According to r²SCAN, Zr2TaC2N (space group P3m1) has a unit-cell edge length a of 3.250 Å and a lattice parameter c of 7.948 Å. At the r²SCAN level, Y_Th (4-fold site) in Th3N4 (trithorium tetranitride) (space group R-3m) (1 in 21) shows a unit-cell edge length a of 3.859 Å, a lattice parameter c of 27.48 Å, an average distance from the dopant site to its 4 nearest neighbors of 2.298 Å and a relative change in volume per atom of -0.667 %. According to r²SCAN, Zn7S5SeTe (space group R3m) has a unit-cell edge length a of 3.911 Å and a lattice parameter c of 67.32 Å. At the r²SCAN level, Lu_Ag in Ag2CO3 (disilver carbonate) (space group P21/m) (25% Lu) shows a unit-cell edge length a of 3.472 Å, a cell parameter along the b axis of 10.23 Å, a lattice parameter c of 4.818 Å, an average distance from the dopant site to its 3 nearest neighbors of 2.235 Å and a relative change in volume per atom of 10.31 %. At the r²SCAN level, Cl_S (next to 2 Al) in AcAlS3 (space group C2/m) (1 in 18) shows a unit-cell edge length a of 12.22 Å, a cell parameter along the b axis of 9.003 Å, a lattice parameter c of 4.470 Å, an average distance from the dopant site to its 2 nearest neighbors of 2.429 Å and a relative change in volume per atom of -0.157 %. According to r²SCAN, Fe_Cu in AgCu2PS4 (space group Pmn21) (1 in 8) has a unit-cell edge length a of 7.644 Å, a cell parameter along the b axis of 6.288 Å, a lattice parameter c of 6.170 Å, an average distance from the dopant site to its 4 nearest neighbors of 2.285 Å and a relative change in volume per atom of 0.371 %. At the r²SCAN level, Sb_Te (next to 6 Ge) in SnGe3STe3 (space group Pm) (1 in 12) shows a unit-cell edge length a of 4.525 Å, a cell parameter along the b axis of 8.188 Å, a lattice parameter c of 6.060 Å, an average distance from the dopant site to its 6 nearest neighbors of 2.999 Å and a relative change in volume per atom of -0.543 %. At the r²SCAN level, Zr2Pt3NiSi4 (space group P-4m2) shows a unit-cell edge length a of 3.837 Å and a lattice parameter c of 10.58 Å. At the r²SCAN level, MoIr2Rh (space group Cmcm) shows a unit-cell edge length a of 5.495 Å, a cell parameter along the b axis of 9.488 Å and a lattice parameter c of 4.374 Å. At the r²SCAN level, Sc3Rh2Al (space group P4/mmm) shows a unit-cell edge length a of 3.249 Å, a lattice parameter c of 9.932 Å, a density of 5.822 g/cm3, a mean distance to the closest neighbouring atom of 2.800 Å and a smallest interatomic separation of 2.767 Å. At the r²SCAN level, SrTaIr2Al (space group I-4m2) shows a unit-cell edge length a of 4.232 Å, a lattice parameter c of 11.24 Å, a density of 11.22 g/cm3, a mean distance to the closest neighbouring atom of 2.714 Å and a smallest interatomic separation of 2.572 Å. According to r²SCAN, W2Mo4RuIr (space group Pmmm) has a unit-cell edge length a of 4.950 Å, a cell parameter along the b axis of 4.951 Å, a lattice parameter c of 5.010 Å, a density of 14.13 g/cm3, a mean distance to the closest neighbouring atom of 2.544 Å and an average nearest-neighbor distance around W (CN = 14) of 2.886 Å. At the r²SCAN+D3(BJ) level, W_Si in orthorhombic silicon(IV) selenide (1 in 16) shows a unit-cell edge length a of 5.883 Å, a cell parameter along the b axis of 9.784 Å, a lattice parameter c of 5.882 Å, an average distance from the dopant site to its 4 nearest neighbors of 2.377 Å and a relative change in volume per atom of 0.606 %. According to r²SCAN, Si substituting for As (site 6 of 6) in Al7PAs6 (space group Cm) (1 in 18) has a unit-cell edge length a of 13.26 Å, a cell parameter along the b axis of 3.986 Å, a lattice parameter c of 12.02 Å, an average distance from the dopant site to its 4 nearest neighbors of 2.431 Å and a relative change in volume per atom of 0.204 %. According to GGA-PBEsol, Cl_F (6-fold site) in Ce2SeF4 (space group R-3m) (25% Cl) has a unit-cell edge length a of 4.387 Å, a lattice parameter c of 22.24 Å, an average distance from the dopant site to its 6 nearest neighbors of 2.623 Å and a relative change in volume per atom of 12.49 %. According to r²SCAN, Ba2Ti5O9 (space group P4/mmm) has a unit-cell edge length a of 4.003 Å and a lattice parameter c of 12.26 Å. At the r²SCAN level, Bi_Ti (6-fold site) in Ti2Co (space group Fd-3m) (1 in 16) shows a unit-cell edge length a of 11.26 Å, an average distance from the dopant site to its 6 nearest neighbors of 2.644 Å and a relative change in volume per atom of 2.641 %. According to r²SCAN, Sn substituting for As (6-fold site) in Sr2CdAs2 (space group Cmc21) (1 in 12) has a unit-cell edge length a of 4.509 Å, a cell parameter along the b axis of 17.06 Å, a lattice parameter c of 7.652 Å, an average distance from the dopant site to its 2 nearest neighbors of 2.817 Å and a relative change in volume per atom of 1.456 %. At the GGA-PBEsol level, a film with its surfaces parallel to the (100) planes of Ir4Al (about 9 Å thick ({310} on the underlying cubic axes)) shows a unit-cell edge length a of 3.843 Å, a cell parameter along the b axis of 6.033 Å, a mean distance to the closest neighbouring atom of 2.596 Å and a thickness excluding van der Waals radii of 8.136 Å. At the r²SCAN level, Hf2Ta3Ge4 (space group P21/c) shows a unit-cell edge length a of 6.957 Å, a cell parameter along the b axis of 6.936 Å and a lattice parameter c of 6.824 Å. At the r²SCAN level, Ag_In in blue gold (AuIn2) (3.12% Ag) shows a unit-cell edge length a of 6.562 Å, an average distance from the dopant site to its 4 nearest neighbors of 2.915 Å and a relative change in volume per atom of -0.137 %. At the r²SCAN level, Sc2In3Ga3N8 (space group P3m1) shows a unit-cell edge length a of 3.400 Å and a lattice parameter c of 21.89 Å. According to GGA-PBEsol, a free-standing 2D crystal of ZrSSe has a unit-cell edge length a of 3.686 Å, a mean distance to the closest neighbouring atom of 2.588 Å, a thickness excluding van der Waals radii of 3.021 Å and an average nearest-neighbor distance around Zr (CN = 6) of 2.611 Å. At the r²SCAN level, Ta4N5 (space group I4/m) shows a unit-cell edge length a of 6.877 Å and a lattice parameter c of 4.268 Å. In experiments on it, a = 6.835, c = 4.272 Å.